Calculated properties

La2Ir3CuZn4 (#115) | r2SCAN | energy of formation: -0.5 eV per atom
Co2Pt (#164), biaxially strained by +1% in the (0001) plane | PBEsol+DMFT | largest lasting moment of a d shell in the paramagnet: 1.038 μB | largest instantaneous moment of a d shell: 1.710 μB | mass enhancement of the quasiparticles: 2.514
3R-WS2 (R3m) | TASK (remark: doubtful) | mean electron mass: 0.44 electron masses
PrMo2Si2C (P4/mmm) | MACE-MPA-0 (machine-learned potential) | volume: 16 Å³ per atom [experiment: volume = 16.01 Å³/atom (295 K, diffraction)]
RuCoCuAl (#99) | PBEsol+SOC | net moment: 0.4 μB per atom
Sn6Ge3Si5 (#160) | r2SCAN | lattice constant a: 4.223 Å | lattice constant c: 72.79 Å | density: 4.745 g/cm³ | mean distance to the nearest neighbour: 2.528 Å
CaAuP (#194) | r2SCAN | calculated band gap: 0.0 eV
PtNi9 (#187), ferromagnetic | PBEsol | density of states within about 0.2 eV of the Fermi level: 2.024 states/eV per atom | spin polarisation near the Fermi level: -82.47 % | largest spin moment on one atom: 0.691 μB
SrZnBiF (#129), +1.5% biaxial (001) strain at constant perpendicular cell length | PBEsol | calculated band gap: 0.0 eV
Ni7Ag2 (P-62m), on the lattice of Ni7Cu2 | MACE-MPA-0 (machine-learned potential) | shear modulus (Hill average): 48.94 GPa | Young's modulus (Hill average): 139.1 GPa | elastic constant C11: 385.6 GPa | elastic constant C12: 307.9 GPa | elastic constant C13: 185.7 GPa | elastic constant C33: 522.9 GPa
β-moly disilicide, -1% uniaxial strain parallel to [11-20] | mTASK | median energy of the optical transitions: 3.996 eV
Rh3Ni4 (#12) | PBEsol+SOC | density of states within about 0.2 eV of the Fermi level: 1.873 states/eV per atom
SrCuZnAs2 (#5) | PET-OMAD-S (machine-learned potential) | energy of formation: -0.5 eV per atom
TaAs (tantalum monoarsenide) (#109), +2% uniaxial strain parallel to [100] | r²SCAN+D3(BJ)-ATM | volume: 17 Å³ per atom
VFe2Pt2 (C2/m) | PET-OMat-S (machine-learned potential) (remark: without LO-TO splitting) | top optical phonon: 236 cm⁻¹
HfNb5WN7 (#107) | MACE-MPA-0 (machine-learned potential) | shear modulus (Hill average): 109.1 GPa | Young's modulus (Hill average): 293.1 GPa | elastic constant C11: 482.4 GPa | elastic constant C12: 323.5 GPa | elastic constant C13: 200.6 GPa | elastic constant C33: 435.1 GPa
SrH2F4 (#70) | r2SCAN | transverse speed of sound in a polycrystal: 2.216 km/s | elastic Debye temperature: 321.9 K
ordered AsSbSe1.5Te1.5 (#6) | SG4 | density of states within about 0.2 eV of the Fermi level: 0.159 states/eV per atom
AlBNSb (#156), at 4 GPa | LDA | density of states within about 0.4 eV of the Fermi level: 0.155 states/eV per atom
WMoS2Se2 (P-6m2) | GFN1-xTB (tight binding) (remark: doubtful: it relaxed to a cell whose proportions differ from the given one's by over 8%) | volume: 18 Å³ per atom
NbTaCo3Ir (#160) | MACE-MPA-0 (machine-learned potential) | shear modulus (Hill average): 97.51 GPa | Young's modulus (Hill average): 261.3 GPa | elastic constant C11: 411.8 GPa | elastic constant C12: 207.4 GPa | elastic constant C13: 206.6 GPa | elastic constant C33: 385.7 GPa
InTlF6 (#147) | LDA (remark: doubtful: it includes the strain energy of another functional's geometry) | energy of formation: -2.3 eV per atom
Cr3Fe (#223) | HSE06 (remark: doubtful) | Poisson's ratio (Hill average): 0.314 | longitudinal speed of sound in a polycrystal: 7.539 km/s | transverse speed of sound in a polycrystal: 3.926 km/s | elastic Debye temperature: 592.0 K
CsInZnF6 (P312) | PBEsol+U (remark: doubtful) | hole mass (harmonic mean over directions): 3.200 m_e